Computed values

When NdNi₄Si (space group #65) is calculated with r²SCAN, the ΔHf is -0.53 eV/atom. We ran the study of a defect (r2SCAN, against HSE06's band edges) on interstitial Li in Ge3Si (space group P-4m2) and found that its defect formation energy E_f (EF at midgap, most favorable chemical potentials) is 0.66 eV and its interstitial formation energy at mid-gap (elemental reference) is 0.06 eV. When the (130) surface plane of NiCuAl (space group #63) (NSP calculation) is calculated with r²SCAN, the work function φ is 4.39 eV. When Bi4SbS7 (space group Cm) is calculated with r2SCAN+rVV10, the volumetric mass density is 6.44 g cm⁻³, the energy relative to the most stable decomposition products is 87 meV/atom, the atomisation energy per atom is 3.21 eV/atom and the Fermi-level density of states is 0.31 per eV per atom. We ran derived from a search for surface states (r2SCAN) on Ba₈Zr₃Sb₄O₂₄ (space group #139) (remark: a learned potential puts a cut that couldn't be used 0.18 J/m² lower) and found that its semi-local surface gap normalised to the bulk value, Eg,surf/Eg,bulk is 0.00 %. When Zr₆FeTe₂ (space group #189) is calculated with r²SCAN (remark: the magnetic order is undecided), the net magnetization is 0.15 Bohr magnetons per atom. When NbO2 (I41/a) is measured, the shear modulus is 97.7 GPa (tetragonal, 298 K, Hill average from single-crystal constants, ultrasonic pulse). When alpha-niobium dioxide is calculated with r2SCAN+rVV10, the shear modulus of elasticity is 91 GPa and the Young's modulus of elasticity is 242 GPa. We ran r²SCAN on interstitial Cd in ScWN₃ (space group #161) (remark: with one Sc atom pushed out of its site, with the framework broken) and found that its E_bind (single Cd interstitial) is -3.50 eV. When Y2FeC2 (space group Pnma) is calculated with r2SCAN+rVV10, the ΔHf is -0.31 eV/atom. We ran r²SCAN on a neutral Zn vacancy in Ba₂AuZn₃ (space group #8) (Zn-rich conditions) and found that its E_f is 0.31 eV. When 4H-strontium manganite is calculated with r2SCAN+U, the volumetric mass density is 5.42 g cm⁻³ and the energy relative to the most stable decomposition products is -30 meV/atom. We ran r2SCAN+rVV10 on ordered In₀.₈₇₅Ga₀.₁₂₅Sb (space group #216) and found that its ΔHf is -0.20 eV/atom. We ran HSE on HgTi(BO₃)₂ (space group #148) and found that its calculated minimum direct band gap is 4.09 eV and its calculated fundamental gap including spin–orbit effects is 3.72 eV. We ran r²SCAN on KCuTe (space group #194) and found that its net magnetization is 0.00 Bohr magnetons per atom. When kesterite-type copper magnesium tin selenide is calculated with the study of doping limits (r2SCAN, against HSE06's band edges), the depth of the n-type pinning level below the bottom of the conduction band is 0.25 eV and the p-type doping limit above the VBM is 0.25 eV. We ran r2SCAN+rVV10 on La₃Bi₂Se (space group #164) and found that its bulk modulus is 59 GPa. We ran r²SCAN on Rb₂MgGeTe₄ (space group #121) and found that its ΔHf is -0.86 eV/atom. As measured, Na5Zr2F13 (C2/m) has a volume of 13.34 Å³/atom (diffraction). We ran r2SCAN+rVV10 on Na5Zr2F13 (space group C2/m) and found that its average volume per atom is 13.0 Å3/atom. We ran r²SCAN on Cu₆ZnO₈ (space group #225) (remark: the magnetic order is undecided) and found that its net magnetization is 0.13 Bohr magnetons per atom. When the (130) surface plane of Ta₃SiC (space group #63) is calculated with r²SCAN, the work function φ is 4.29 eV. We ran r²SCAN on CuSO₄ (copper(II) sulfate) (space group #62) and found that its net magnetization is 0.00 Bohr magnetons per atom. In the lab, PbO (P4/nmm) shows a density of 9.13 g/cm³ (α) and a cohesive energy of 3.4214 eV per atom (red, 0 K). We ran r²SCAN on PbO (lead monoxide) (space group #129) and found that its volumetric mass density is 8.74 g cm⁻³ and its atomisation energy per atom is 4.08 eV/atom. We ran the study of doping limits (r2SCAN+rVV10, against HSE06's band edges) on Sr₂Bi₂Te₅ (space group #164) and found that its depth of the n-type pinning level below the bottom of the conduction band is 0.21 eV and its p-type doping limit above the VBM is 0.26 eV. When RbCrUO₆ (space group #14) is calculated with r2SCAN+U, the volumetric mass density is 5.33 g cm⁻³ and the energy relative to the most stable decomposition products is -35 meV/atom. When CuAl₃As₂Se₂ (space group #115) is calculated with HSE, the calculated minimum direct band gap is 2.05 eV, the calculated fundamental gap including spin–orbit effects is 1.99 eV, the volumetric mass density is 4.19 g cm⁻³ and the energy relative to the most stable decomposition products is 11 meV/atom. We ran r²SCAN on Cu4Au3Al (space group Immm) and found that its average volume per atom is 14.1 Å3/atom. When the (001) surface plane of BaCe₂O₄ (space group #62) is calculated with RPBE (remark: on (001), N next to Ba, H to Ba and O), the dissociative adsorption barrier of gas-phase NH₃ (RPBE) is 0.11 eV, the ΔE‡(NH₃* dissociation, RPBE) is 0.62 eV and the RPBE transition-state energy for NH₃ dissociation is 0.108 eV. When the (010) surface of Sc3Fe2Si3 (space group Cmcm) is calculated with r²SCAN, the Ead of H using r²SCAN is -0.38 eV, the Ead of N using r²SCAN is -1.44 eV and the r2SCAN-calculated ΔΔE_ads(H − N) is 1.06 eV. When Sc₂BiSe (space group #166) is calculated with r2SCAN+rVV10, the average surface energy of the equilibrium crystal shape is 0.62 J m⁻², the surface area fraction of the dominant form on the equilibrium crystal shape is 100 %, the Wulff shape flatness is 1, the equilibrium crystal shape (ECS) elongation is 1.02, the sphericity of the equilibrium crystal shape is 0.81 and the E_f of a 5 nm nanoparticle is -1.182 eV/atom. When SrCo2(AsO4)2 (space group P-1) is calculated with r2SCAN+U, the ΔHf is -1.84 eV/atom. We ran r2SCAN+rVV10 on AgMg₂GaS₄ (space group #31) and found that its bulk modulus is 65 GPa. When Ca₇TiRu₁₆O₄₈ (space group #157) is calculated with r²SCAN (remark: the magnetic order is undecided), the net magnetization is 0.06 Bohr magnetons per atom.